Simulation summary

formula; symmetry; system; functional; remark; average volume per atom [Å^3/atom]; expt.
La2FeSn intermetallic; R3m; -; HSE06; "not the ground state; doubtful: it relaxed to a cell whose proportions differ from the given one's by over 8%"; 29.7; -
RbKPdBrCl3; Pm; -; vdW-DF2; -; 32.9; -
niobium zirconium carbide NbZr3C4; Pmmm; -; MACE-MPA-0 (machine-learned potential); -; 12.7; -
Na2ZnSnSeS3; Cm; -; PBEsol; -; 25.4; -
manganese zinc oxide Mn3ZnO4; P-43m; -; LDA; not the ground state; 12.4; -
LaVO4; P4/nbm; at 3 GPa; PBEsol; -; 12.8; LaVO4 (P21/c) at ambient pressure: volume = 13.90 Å³/atom (293 K, diffraction)
beryllium lead tin telluride BePb2Sn3Te6; C2/m; -; PET-OMat-S (machine-learned potential); -; 32.5; -
In2AlP2As; I-4m2; at 3 GPa; GFN1-xTB (tight binding); -; 23.8; -
K3NaC4N4; Pm; -; r2SCAN; -; 35.7; -
Ti8ZnPt3 intermetallic; C2/m; -; r2SCAN; -; 15.9; -
cubic antiperovskite Mg3NSb; -; -0.8% biaxial strain in the (001) plane; SevenNet-0 (machine-learned potential); -; 16.7; -
niobium titanium tin sulfide Nb2TiSnS8; P-1; +1.5% uniaxial strain along [001]; r2SCAN+D3(BJ); -; 20.9; -